1. tetragonal VZn2Al (No. 123): DFT (PBE) V/N 14.1 Å³/atom
2. alpha-SnO (P4/nmm): DFT-LDA V/N 16.7 Å³/atom; vs experiment: volume = 18.13 Å³/atom (296 K, diffraction)
3. monoclinic Ni3Ag3Sn2 (No. 6): DFT (r2SCAN) V/N 15.7 Å³/atom
4. epsilon-gallium(II) telluride (No. 187): DFT-LDA V/N 28.7 Å³/atom; vs experiment: GaTe (C2/m): volume = 29.94 Å³/atom (diffraction)
5. YCu (Pm-3m): DFT (PBEsol) V/N 20.0 Å³/atom
6. rhombohedral aluminum oxide (No. 160): optB88-vdW V/N 9.2 Å³/atom; vs experiment: Al2O3 (R-3c): volume = 8.47 Å³/atom (diffraction)
7. SnZnO2 (P4mm): MACE-MPA-0+D3(BJ) (machine-learned potential) V/N 16.5 Å³/atom
8. WTiSSe3 (P3m1), +3% biaxial strain in the (0001) plane: PBE+D3(BJ) V/N 20.7 Å³/atom
9. hexagonal gallium(III) nitride (No. 194): rev-vdW-DF2 V/N 15.8 Å³/atom; vs experiment: GaN (P63mc): volume = 11.52 Å³/atom (diffraction)
10. monoclinic Ru2CoNiSi8 (No. 8), uniaxial strain ε = -2% along [001]: DFT (PBEsol) V/N 13.4 Å³/atom
11. orthorhombic ZnSbS (No. 62): DFT-LDA V/N 24.5 Å³/atom
12. PtPdSi2 (Cc): DFT-LDA V/N 14.5 Å³/atom
13. Ba2HgB2O6 (R-3m): SevenNet-l3i5+D3(BJ) (machine-learned potential) V/N 14.4 Å³/atom
14. cubic Be4PdZn (No. 216): DFT (PBEsol) V/N 9.4 Å³/atom
15. monoclinic IrNiGe2 (No. 11): vdW-DF-cx V/N 14.8 Å³/atom
16. hexagonal FeGe (P6/mmm), no spin: DFT (PBE) V/N 14.1 Å³/atom; vs experiment: FeGe (P213): volume = 12.89 Å³/atom (diffraction)
17. tausonite (STO): DFT-LDA V/N 11.5 Å³/atom; vs experiment: volume = 11.91 Å³/atom (diffraction)
18. rhombohedral CdMnSe2 (No. 166): DFT (PBEsol) V/N 20.6 Å³/atom
19. orthorhombic Sr6SnGeO2 (No. 44): DFT (PBEsol) V/N 25.9 Å³/atom
20. rhombohedral TiAgAl2 (No. 160): PET-OMat-S (machine-learned potential) V/N 16.8 Å³/atom
21. monoclinic silver indium tungstate (No. 3): DFT (PBEsol) V/N 12.4 Å³/atom; vs experiment: AgInW2O8 (P2/c): volume = 12.95 Å³/atom (diffraction)
22. strontiofluorite (strontium fluoride), -1.2% (110) biaxial strain: AM05 V/N 16.0 Å³/atom; vs experiment: unstrained SrF2 (Fm-3m): volume = 15.54 Å³/atom (diffraction)
23. monoclinic Cu2ScAlO4 (No. 12), uniaxial strain ε = +1% along [010]: PET-OMat-S+D3(BJ) (machine-learned potential) V/N 11.4 Å³/atom
24. tetragonal CoNiSi2 (No. 123): DFT (PBEsol) V/N 10.7 Å³/atom
25. trigonal CuZnS2 (No. 156), +2% (0001) biaxial strain: DFT (r2SCAN) V/N 18.9 Å³/atom
26. RbKMnF4 (I4mm): SevenNet-0+D3(BJ) (machine-learned potential) V/N 17.6 Å³/atom
27. orthorhombic NbMoN2 (No. 25), -1.2% (001) biaxial strain: DFT (PBE) V/N 10.4 Å³/atom
28. rhombohedral RhCu5Al2 (No. 166): DFT (PBE) V/N 12.9 Å³/atom
29. monoclinic In4Ga4P5As3 (No. 8), uniaxial strain ε = +1.6% along [010]: PBE+D3(BJ) V/N 24.4 Å³/atom
30. hexagonal magnesium selenide (No. 186): r2SCAN+D4 V/N 26.0 Å³/atom
31. orthorhombic PtCu3 (No. 47): WC V/N 12.5 Å³/atom
32. tetragonal Ca2ZnN2 (No. 139), uniaxial strain ε = -2.4% along [110]: DFT (PBE) V/N 16.0 Å³/atom; vs experiment: unstrained Ca2ZnN2 (I4/mmm): volume = 16.26 Å³/atom (diffraction)